Within SevenNet-0 (machine-learned potential), Ag3 In1 Sn1 Zn3 (Pm) is found to have a polycrystalline shear modulus in the Voigt-Reuss-Hill approximation of 9.17 GPa, a VRH Young's modulus of 26.18 GPa, a Poisson's ratio from the Hill-averaged bulk and shear moduli of 0.427, a longitudinal wave velocity of the polycrystalline aggregate of 2.996 km s⁻¹, a v_t (polycrystal) of 1.069 km s⁻¹ and a Θ_D (elastic) of 134.4 K.

cubic BaZrO3 (Pm-3m) was studied in PET-OMAD-S (machine-learned potential), where its polycrystalline shear modulus in the Voigt-Reuss-Hill approximation equals 92.62 GPa, its VRH Young's modulus equals 231.1 GPa, its elastic stiffness c11 equals 304.1 GPa, its elastic stiffness c12 equals 77.07 GPa, its elastic stiffness c44 equals 80.83 GPa and its Poisson's ratio from the Hill-averaged bulk and shear moduli equals 0.248. Measurements on BaZrO3 (Pm-3m) find a shear modulus of 103 GPa, a Young's modulus of 240.5 GPa (polycrystal, 96% dense, 298 K) and a Poisson's ratio of 0.237 (polycrystal, 96% dense, 298 K).

Within GFN1-xTB (tight binding), 4H-Ge (P63/mmc) (P63/mmc before relaxation) is found to have a polycrystalline shear modulus in the Voigt-Reuss-Hill approximation of 30.20 GPa, a VRH Young's modulus of 79.16 GPa, an elastic stiffness c11 of 112.0 GPa, an elastic stiffness c12 of 55.04 GPa, an elastic stiffness c13 of 42.81 GPa and an elastic stiffness c33 of 121.8 GPa. Measurements on Ge (Fd-3m) find a shear modulus of 55 GPa (polycrystal, 298 K) and a Young's modulus of 132 GPa.

Mg2 O6 Si1 Sn1 (Cm) was studied in AM05, where its polycrystalline shear modulus in the Voigt-Reuss-Hill approximation equals 41.27 GPa, its VRH Young's modulus equals 106.1 GPa, its Poisson's ratio from the Hill-averaged bulk and shear moduli equals 0.285, its longitudinal wave velocity of the polycrystalline aggregate equals 5.814 km s⁻¹ and its v_t (polycrystal) equals 3.189 km s⁻¹.